[DFT-PBEsol] FeB-type TiSi (Pnma), (001) surface, 12.4 Å film: surface energy γ = 2.7 J m⁻²
[DFT-PBE] orthorhombic RuIr3O8 (Cmmm, #65), fluorine dopant on an oxygen site (site 3 of 3), 12.5% F-doped: near-Fermi-level density of states (DOS, window half-width ≈ 0.4 eV) = 0.493 states/eV per atom
[PBEsol0] WMoSe2Te2 (P3m1): calculated max. energy gap near EF = 1.678 eV, calculated energy separation between the highest filled and lowest empty states = 1.678 eV
[DFT-PBE] InSb-I, (110) surface, 6.9 Å thick: electron affinity = 4.4 eV; vs experiment: electron affinity 4.59 eV (single crystal, (110) face, photoelectric threshold minus gap)
[DFT-PBE] rhombohedral VTaC2 (R-3m, #166), (10-10) surface, 3.6 Å thick: surface energy γ = 2.7 J m⁻²
[PET-OMat-S (machine-learned potential)] D019 MgCd3, (0001) surface, 5.0 Å thick: surface energy γ = 0.4 J m⁻²
[DFT-PBE] monoclinic Hg2SnSe4 (C2, #5): volume per atom = 30 Å³ per atom; vs experiment: Hg2SnSe4 (I-4): volume 27.55 Å³/atom (diffraction)
[r²SCAN+rVV10] rhombohedral BP (R3m, #160), carbon dopant on a phosphorus site, 1 in every 25 substituted: lattice constant a = 3.182 Å, lattice constant c = 11.15 Å, average distance from the dopant site to its 3 nearest neighbors = 1.552 Å, volumetric strain based on volume per atom = -2.187 %